Calculated properties

DFT-LDA gives Ag3 Ta1 [I4/mmm, no. 139] an electronic DOS in a window of about ±0.4 eV centered on the Fermi energy of 0.483 states/eV per atom. DFT-LDA predicts that V_Zr[0] in Ni5 Zr1 [F-43m, no. 216] (simulation box of 24 atoms) (remark: doubtful) has an electronic DOS in a window of about ±0.4 eV centered on the Fermi energy of 1.361 states/eV per atom. DFT (PBEsol) predicts that ordered W0.75Mo0.25Ge0.25Si1.75 [I4mm, no. 107] has an electronic DOS in a window of about ±0.4 eV centered on the Fermi energy of 0.152 states/eV per atom. rev-vdW-DF2 predicts that V3Sb2 [R-3m] has an electronic DOS in a window of about ±0.4 eV centered on the Fermi energy of 0.813 states/eV per atom. DFT (PBEsol) gives Al1 Co2 Nb1 [P4/mmm, no. 123] an electronic DOS in a window of about ±0.4 eV centered on the Fermi energy of 0.788 states/eV per atom. DFT (PBEsol) gives Co2 In1 Zr2 [P4/mbm, no. 127] an electronic DOS in a window of about ±0.4 eV centered on the Fermi energy of 0.980 states/eV per atom. r2SCAN meta-GGA predicts that H_i[0] in Fe2 Lu1 [Fd-3m, no. 227] (simulation box of 24 atoms) has an electronic DOS in a window of about ±0.4 eV centered on the Fermi energy of 0.626 states/eV per atom, a spin polarization P close to the Fermi level of -33.04 %, a net spin magnetization integrated over the cell of 27.98 μB and a largest local magnetic moment (spin contribution) of 2.389 μB. DFT (PBE) predicts that Ge_Al in Al4 Pr1 Y1 [F-43m, no. 216] (25% Ge doping) has an electronic DOS in a window of about ±0.4 eV centered on the Fermi energy of 1.255 states/eV per atom, a spin polarization P close to the Fermi level of 63.28 %, a net spin magnetization integrated over the cell of 2.303 μB and a largest local magnetic moment (spin contribution) of 2.012 μB. DFT-LDA gives S2 Se2 Sn1 Zr1 [Pm, no. 6] (remark: doubtful) an electronic DOS in a window of about ±0.4 eV centered on the Fermi energy of 0.198 states/eV per atom. DFT (PBE) predicts that C1 Ge1 Si2 [P3m1, no. 156] has an electronic DOS in a window of about ±0.4 eV centered on the Fermi energy of 0.149 states/eV per atom. DFT (PBEsol) gives Ga_Al in Al1 Re3 [Cmcm, no. 63] (1/6 substitution) an electronic DOS in a window of about ±0.4 eV centered on the Fermi energy of 0.626 states/eV per atom. DFT (PBEsol) predicts that Hf_Zr (site 1 of 3) in N6 Ti1 Zr5 [Pmmm, no. 47] (1/10 substitution) has an electronic DOS in a window of about ±0.4 eV centered on the Fermi energy of 0.346 states/eV per atom. r2SCAN meta-GGA predicts that ZrTiGeSi3 [C2] has an electronic DOS in a window of about ±0.4 eV centered on the Fermi energy of 0.329 states/eV per atom. SCAN predicts that Bi_Te in Pt1 S1 Te1 [P3m1, no. 156] (1/9 substitution) has an electronic DOS in a window of about ±0.4 eV centered on the Fermi energy of 0.209 states/eV per atom. DFT (PBEsol) predicts that Cu_Ni in Ni2 Si2 Y1 [I4/mmm, no. 139] (25% Cu doping) has an electronic DOS in a window of about ±0.4 eV centered on the Fermi energy of 0.495 states/eV per atom. LDA (VWN) predicts that Ge1 Mo1 Si5 W2 [Cm, no. 8] has an electronic DOS in a window of about ±0.4 eV centered on the Fermi energy of 0.154 states/eV per atom. DFT (PBEsol) gives Zn_Rh (site 1 of 3) in Co3 Rh3 Ru2 [P3m1, no. 156] (8.33% Zn doping) (remark: doubtful) an electronic DOS in a window of about ±0.4 eV centered on the Fermi energy of 1.230 states/eV per atom, a spin polarization P close to the Fermi level of -18.31 % and a net spin magnetization integrated over the cell of 22.47 μB. DFT (PBEsol) predicts that Al_Cd (12-fold site) in Cd13 K1 [Fm-3c, no. 226] (1/26 substitution) (remark: doubtful: the k-mesh, or the interpolation on it, may be too coarse) has an electronic DOS in a window of about ±0.4 eV centered on the Fermi energy of 0.210 states/eV per atom. PW91 predicts that Au1 Li3 [Fm-3m, no. 225] has an electronic DOS in a window of about ±0.4 eV centered on the Fermi energy of 0.332 states/eV per atom. DFT (PBEsol) gives Sb_Mg[0] (10-fold site) in Al1 Mg4 Sb1 [R-3m, no. 166] (simulation box of 24 atoms) (remark: doubtful) an electronic DOS in a window of about ±0.4 eV centered on the Fermi energy of 0.267 states/eV per atom. r2SCAN meta-GGA gives Nb_Zr (site 2 of 2) in ordered Zr0.5Ti0.5Si [Pmc21, no. 26] (25% Nb doping) an electronic DOS in a window of about ±0.4 eV centered on the Fermi energy of 0.367 states/eV per atom. LAK gives Sb_Ru (site 1 of 3) in Ir1 O8 Ru3 [Pmmm, no. 47] (1/6 substitution) an electronic DOS in a window of about ±0.4 eV centered on the Fermi energy of 0.498 states/eV per atom. vdW-DF-C09 predicts that B_C in C1 N1 Ti2 [R-3m, no. 166] (1/7 substitution) has an electronic DOS in a window of about ±0.4 eV centered on the Fermi energy of 0.293 states/eV per atom. DFT (PBEsol) gives fcc Co an electronic DOS in a window of about ±0.4 eV centered on the Fermi energy of 1.134 states/eV per atom, a spin polarization P close to the Fermi level of -62.52 % and a largest local magnetic moment (spin contribution) of 1.631 μB. As measured, Co (cubic close-packed (fcc), nanocrystalline, Fm-3m) has an ordered moment of 1.8 μB (film, 21.6 nm, for Co, 300 K, SQUID magnetometry).